crystal & symmetry & system & experimental value & theory & remark & result \\
\hline
GdAgOSe & P4/nmm & - & - & r²SCAN & - & hole conductivity effective mass (directional harmonic mean) 0.492 mₑ; isotropic shear modulus μ (Hill approximation) 38.49 GPa; aggregate Young's modulus Y (VRH) 99.79 GPa; elastic stiffness constant C11 159.1 GPa; elastic stiffness constant C12 62.64 GPa; elastic stiffness constant C13 51.26 GPa \\
BaAu4Bi4 & I4/m & - & - & GGA-PBEsol & - & E_form -0.24 eV atom⁻¹ \\
rhombohedral As₈Te₃ & R3̄m & (0001) in-plane biaxial strain of -4.5%, no out-of-plane cell relaxation & - & rev-vdW-DF2 & - & calculated energy gap 0.00 eV \\
rhombohedral Cd₂AlIn₃S₈ & R3̄m & - & - & DD-RSH-CAM & - & calculated E_g^dir 2.899 eV \\
Ti2AlRuN4 & P-6m2 & - & - & r²SCAN & - & E_form -0.83 eV atom⁻¹ \\
tetragonal MnNiS₂ & P4̄m2 & - & - & HSE & - & calculated energy gap 0.00 eV \\
ScTi4Tl5 & P4/mmm & - & - & PET-OMat-S (machine-learned potential) & without LO-TO splitting & ω_max(Γ) 206 cm^-1 \\
monoclinic PrVOSe₂ & C2/m & - & - & GGA-PBEsol & - & cell length a 11.36 Å; b lattice parameter 3.801 Å; c-axis lattice parameter 8.226 Å; ρ 6.842 g/cm^3; average nearest-neighbor distance ⟨d_NN⟩ 2.312 Å; β (conventional cell) 90.82 ° \\
C20H16Br2 & P-1 & - & - & HSE06+D3 & - & calculated energy gap 4.18 eV \\
orthorhombic In₄Bi & Cmce & - & - & BLYP & doubtful: it includes the strain energy of another functional's geometry & energy per atom referenced to the C2/m structure -56.70 meV atom⁻¹ \\
Zr5Al3 & I4/mcm & -1.5% uniaxial strain along [001] & - & MACE-MPA-0 (machine-learned potential) & - & energy relative to the unstrained structure 1.913 meV atom⁻¹; uniaxial stress (tension positive) -1.974 GPa \\
tetragonal Ni₃AlS₄ & I4̄2m & - & - & MACE-MPA-0 (machine-learned potential) & - & bulk modulus B_0 86 GPa \\
rhombohedral Hf₅C₄N & R3̄m & - & - & SevenNet-0 (machine-learned potential) & without LO-TO splitting & ω_max(Γ) 649 cm^-1 \\
tetragonal Li₃BiTe₄ & I4/mmm & - & - & GGA-PBEsol & - & N(E) within ~0.2 eV of E_F 0.839 states/eV per atom \\
monoclinic Ta₂Pd₃Au₄ & C2/m & - & - & HSE & - & calculated energy gap 0.00 eV \\
triclinic Lu₄Sc₂RhO₁₂ & P1 & - & - & GGA-PBEsol & - & mean atomic volume 12.0 Å^3/atom \\
cubic Cs₂InBiI₆ & Fm3̄m & biaxially strained by +1.5% in the (111) plane & - & PET-OMAD-S (machine-learned potential) & - & mean atomic volume 47.5 Å^3/atom \\
Ti4VIn3 & I4/mmm & +2% uniaxial strain along [100] & - & HSE & - & calculated energy gap 0.00 eV \\
thortveitite-type Mg₂As₂O₇ & C2/m & uniaxial strain ∥ [010]: +1% & - & r²SCAN & - & effective mass of electrons 0.42 mₑ \\
tetragonal Hg₂Y₃ & P4/mmm & under 6 GPa pressure & - & r²SCAN & - & calculated energy gap 0.00 eV \\
O3-NaScO₂ & - & sheared by +2.25% between the [0001] and [11̄00] axes & - & HSE & - & calculated E_g^dir 6.561 eV; median optical transition energy 10.39 eV; energy relative to the unstrained structure 0.955 meV atom⁻¹; shear stress component 1.174 GPa \\
tetragonal Ta₅Mn₄Ni & P4/mmm & under 16 GPa pressure & - & mBEEF & - & N(E) within ~0.2 eV of E_F 0.549 states/eV per atom \\
hexagonal LiO & - & uniaxial strain ∥ [11̄00]: -1.5% & unstrained LiO (P63/mmc): volume 8.37 Å³/atom (diffraction) & GGA-PBEsol & - & mean atomic volume 7.9 Å^3/atom \\
tetragonal Ba₂ScFeO₆ & P4/mmm & magnetic moments in a 120° spiral & - & GGA-PBEsol & - & calculated energy gap 0.00 eV \\